DFT results

formula & symmetry & case & method & remark & result & experiment \\
\hline
CdSiSeTe2 & - & atomically thin sheet, two layers, parallel, Te over Si & rev-vdW-DF2 & doubtful & DOS near EF (about ±0.2 eV) 0.384 states/eV per atom & - \\
TaWSiGe & Pmm2 & 1 + 1 superlattice & DFT (r2SCAN) & - & V/N 15.9 Å^3/atom & - \\
CdHgSe2 & P3m1, No. 156 & 4 + 4 superlattice & PET-OMAD-S+D3(BJ) (machine-learned potential) & - & V/N 27.6 Å^3/atom & - \\
MoVS2TeSe & P3m1 & 1 + 1 superlattice & DFT (LDA) & - & DOS near EF (about ±0.4 eV) 0.440 states/eV per atom; maximum local spin moment 0.006 μB; spin polarisation in the vicinity of the Fermi level -17.85 % & - \\
SnSeTe & - & atomically thin sheet, two layers, turned 180°, Te over Sn & DFT (PBE) & - & calculated energy band gap 0.00 eV & - \\
Sn2GeSiO8 & I-4, No. 82 & - & DFT (PBEsol) & - & unit cell dimension a 4.757 Å; lattice parameter c 10.70 Å; D_calc 6.395 g/cm³; average nearest-neighbor distance 1.787 Å; Sn–neighbour distance averaged over the 4 closest atoms 2.095 Å & - \\
K2AgAs & Cmcm, No. 63 & - & DFT (PBE) & - & V/N 30.9 Å^3/atom & K2AgAs (C2221): volume = 29.86 Å³/atom (diffraction) \\
KTlPb2I6 & C2/m, No. 12 & 2 + 2 superlattice & DFT (r2SCAN) & - & Tl–neighbour distance averaged over the 8 closest atoms 3.703 Å; K–neighbour distance averaged over the 8 closest atoms 3.729 Å & - \\
CdInAlS4 & - & atomically thin sheet, two layers, parallel, S over S & HSE06@PBE & doubtful & ionization potential 5.73 eV & - \\
Cu2ScAlO4 & P-6m2, No. 187 & 2 + 2 superlattice & MACE-MPA-0 (machine-learned potential) & - & K0 137 GPa & - \\
YNiC2 & Amm2, No. 38 & - & r2SCAN+rVV10 & - & formation energy from the elements -0.50 eV/atom & - \\
InS & - & sheet, two layers, parallel, S over In & optB88-vdW & - & ionization potential 6.41 eV & - \\
Sb2Se2Te & - & atomically thin sheet & DFT (LDA) & doubtful: it includes the strain energy of another functional's geometry & formation energy from the elements -0.15 eV/atom & - \\
BiSbSe2Te & - & atomically thin sheet, two layers, turned 180°, Se over Se & PBE0@PBE & doubtful & ionization potential 5.97 eV & - \\
tungsten disulphide & - & atomically thin sheet, two layers, parallel, S over S & DFT (LDA) & - & calculated energy band gap 1.73 eV & - \\
BiAsSe2Te & - & atomically thin sheet, two layers, turned 180°, Te over Bi & HSEsol & doubtful & ionization potential 6.07 eV & - \\
A15 Mo3Pt & Pm-3n, No. 223 & - & DFT (PBEsol) & doubtful: it includes the strain energy of another functional's geometry & formation energy from the elements -0.11 eV/atom & - \\
Fe4Co2AgAu & Pmmm, No. 47 & 2 + 2 superlattice & DFT (PBE) & - & DOS near EF (about ±0.4 eV) 0.821 states/eV per atom; spin polarisation in the vicinity of the Fermi level -57.81 %; maximum local spin moment 2.707 μB & - \\
TiGaAl2Sb4 & P-4m2, No. 115 & - & rVV10 & - & V/N 31.0 Å^3/atom & - \\
Cd2Hg2S2TeSe & Pm, No. 6 & 1 + 1 superlattice & PET-MAD-S 1.6 (machine-learned potential) & - & formation energy from the elements -0.47 eV/atom & - \\
CsRbCa2Y2Te6 & Amm2, No. 38 & 1 + 1 superlattice & DFT (PBE) & - & hole effective mass (harmonic mean over directions) 0.946 m_0 & - \\
Li4BaNaSi2 & P21/m, No. 11 & 2 + 2 superlattice & DFT (PBE) & - & V/N 23.1 Å^3/atom & - \\
In2B2N2SbAs & R3m, No. 160 & 2 + 2 superlattice & DFT (r2SCAN) & - & formation energy from the elements -0.06 eV/atom & - \\
SrLaPd4Ge4 & Pmmn, No. 59 & 2 + 2 superlattice & DFT (PBE) & - & calculated energy band gap 0.00 eV & - \\